With LDA, we obtain for PbAl$_{2}$S$_{4}$ (#66) (-1% (001) biaxial strain) a computed minimum direct band gap of 2.448 eV.
Calculations on Fe$_{2}$PtPd$_{9}$ (#123) with LDA yield a density ρ of 12.64 g/cm3, an avg. NN distance r$_{NN}$ of 2.654 Å, a lattice parameter a of 3.814 Å, a lattice parameter c of 11.43 Å and an average Pd-site bond length (12 nearest neighbors) of 2.696 Å.
With PBE, we obtain for Sr$_{2}$RuO$_{2}$S$_{2}$ (#44) (uniaxially strained by +0.5% along [001]) a mean atomic volume of 18.6 Å^3/atom.
With PBEsol, we obtain for HfTiO4 (R-3m) a harmonic mean of the directional hole effective masses of 0.644 mₑ.
Calculations on La$_{2}$TaNbO$_{8}$ (#3) with r2SCAN yield an electron effective mass of 2.44 mₑ.
Calculations on rutile MgF2 (P42/mnm) (+2% biaxial strain in the (001) plane) with PBE yield an E$_{strained}$ − E$_{unstrained}$ of 3.959 meV atom⁻¹ and a direction-averaged in-plane stress σ$_{ip}$ (positive for tension) of 3.244 GPa.
With LAK, we obtain for Hf$_{2}$TiNb$_{2}$N$_{5}$ (#71) a DOS near E$_{F}$ (about ±0.2 eV) of 0.431 states/eV per atom.
With PET-OMAD-S+D3(BJ) (machine-learned potential), we obtain for Zn$_{5}$SSe$_{2}$Te$_{2}$ (#44) an incompressibility of 64 GPa.
Calculations on ScInN$_{2}$ (#166) with LDA (remark: doubtful: it includes the strain energy of another functional's geometry) yield a ΔH$_{f}$ of -1.15 eV per atom.
With PBE, we obtain for RbAuC$_{2}$N$_{2}$ (#148) (-1.6% (0001) biaxial strain) a lattice parameter a of 7.889 Å, a lattice parameter c of 26.76 Å, a density ρ of 3.465 g/cm3, an avg. NN distance r$_{NN}$ of 1.619 Å, a d$_{min}$(Rb–first shell) of 3.036 Å and a longest Rb–neighbour distance in the first coordination sphere of 3.099 Å.
Calculations on HgZn$_{3}$S$_{2}$Se$_{2}$ (#8) (uniaxially strained by +1.5% along [100]) with r2SCAN yield a longest Hg–neighbour distance in the first coordination sphere of 2.628 Å and a mean strain normal to the load axis of -0.442 %.
Calculations on a 2D form of HfSnS$_{2}$Te$_{2}$ (+3% in-plane uniaxial strain perpendicular to the shortest lattice vector, other dimensions fixed) with PBE (remark: doubtful) yield an E$_{vac}$ − E$_{F}$ of 5.37 eV.
With PBEsol, we obtain for a 2D form of Ba$_{3}$ICl$_{5}$ an electron effective mass of 0.54 mₑ.
Calculations on LuYO$_{3}$ (#156) with SevenNet-l3i5 (machine-learned potential) (remark: without LO-TO splitting) yield a highest Γ-point phonon frequency of 502 cm⁻¹.
Calculations on Co6Pd (C2/m) with PBEsol yield a lattice parameter a of 7.910 Å, a cell parameter along the b axis of 3.533 Å, a lattice parameter c of 5.591 Å, a density ρ of 9.873 g/cm3, an avg. NN distance r$_{NN}$ of 2.416 Å and an angle between the a and c axes of the conventional cell of 97.99 °.
With PBEsol, we obtain for Sn$_{2}$Si$_{7}$C (#1) (+2.4% (001) biaxial strain) (remark: doubtful: it relaxed to a cell whose proportions differ from the given one's by over 8%) a mean atomic volume of 20.6 Å^3/atom.
Calculations on Ni$_{4}$GeSi$_{3}$ (#4) (pressure: 4 GPa) with PBEsol yield a mean atomic volume of 11.9 Å^3/atom.
In the lab, ZrCl4 (P2/c) shows a volume of 27.82 Å³/atom (diffraction). With PET-MAD-S 1.6+D3(BJ) (machine-learned potential), we obtain for ZrCl$_{4}$ (zirconium chloride) (#13) a mean atomic volume of 27.4 Å^3/atom.
Calculations on Pb$_{2}$SnGeF$_{8}$ (#99) with rVV10 yield a computed energy gap of 3.42 eV.
As measured, CdSnAs2 (I-42d) has a Young's modulus of 75 GPa and a transverse speed of sound of 2.06 km/s. With PET-OMat-S (machine-learned potential), we obtain for CdSnAs$_{2}$ (cadmium tin diarsenide) (#115) a G$_{VRH}$ of 18.44 GPa, an E$_{Hill}$ of 48.47 GPa, a relative energy E$_{rel}$ (reference: I-42d structure) of 14.78 meV atom⁻¹, a polycrystalline Poisson's ratio ν (Hill average) of 0.314, an aggregate compressional wave velocity V$_{P}$ of 3.568 km/s and a speed of sound (shear waves, polycrystal) of 1.857 km/s.
Calculations on WTiO$_{4}$ (#119) (sheared by +2.4% between the [100] and [001] axes) with PBE yield a DOS near E$_{F}$ (about ±0.2 eV) of 0.334 states/eV per atom, an E$_{strained}$ − E$_{unstrained}$ of 1.188 meV atom⁻¹ and a shear component of the stress tensor of 1.387 GPa.
With PBE, we obtain for Ge$_{4}$S$_{2}$SeTe (#119) (pressure: 2 GPa) a lattice parameter a of 5.614 Å, a lattice parameter c of 11.13 Å, a density ρ of 5.312 g/cm3, an avg. NN distance r$_{NN}$ of 2.697 Å, a d$_{min}$(Se–first shell) of 2.812 Å and a longest Se–neighbour distance in the first coordination sphere of 2.872 Å.
With PBEsol, we obtain for W$_{2}$TiIrO$_{8}$ (#35) a ΔH$_{f}$ of -1.98 eV per atom.
With PBEsol, we obtain for a 2D form of BiI$_{3}$ (bismuth(III) iodide) an ionization potential (IP) of 6.33 eV.
With PBEsol, we obtain for InSc$_{3}$N$_{4}$ (#25) a mean atomic volume of 13.6 Å^3/atom.
As measured, unstrained MnPd2Sb (Fm-3m) has a saturation moment per atom of 1.1 μB (powder). With LDA (VWN), we obtain for Heusler MnPd2Sb (Fm-3m) (+1.6% uniaxial strain along [001]) a magnetic moment per atom of 1.05 Bohr magnetons per atom.
Calculations on GeSi$_{3}$O$_{8}$ (#150) (-1% (0001) biaxial strain) with MACE-MPA-0+D3(BJ) (machine-learned potential) yield a mean atomic volume of 16.0 Å^3/atom.
Calculations on BaAl$_{2}$SnO$_{6}$ (#155) with r2SCAN yield a computed minimum direct band gap of 0.724 eV.
Calculations on cubic perovskite silver tantalate (keeping the KTaO$_{3}$ lattice) with PET-MAD-S 1.6 (machine-learned potential) yield a softest optical mode frequency at q = 0 (negative if unstable) of -97.97 cm⁻¹.
With PBE, we obtain for TaNbN2 (P-6m2) a density ρ of 11.46 g/cm3 and an avg. NN distance r$_{NN}$ of 2.235 Å.
When unstrained LiBiO3 (Pccn) is measured, the optical gap is 1.8 eV (diffuse reflectance). Calculations on LiBiO$_{3}$ (lithium bismuthate) (#148) (keeping the LiNbO$_{3}$ lattice) with PBE yield a computed minimum direct band gap of 1.606 eV.
Calculations on YSc$_{2}$GaN$_{4}$ (#119) (keeping the YSc$_{2}$InN$_{4}$ lattice) with PBE yield an avg. NN distance r$_{NN}$ of 2.291 Å and an average Ga-site bond length (6 nearest neighbors) of 2.352 Å.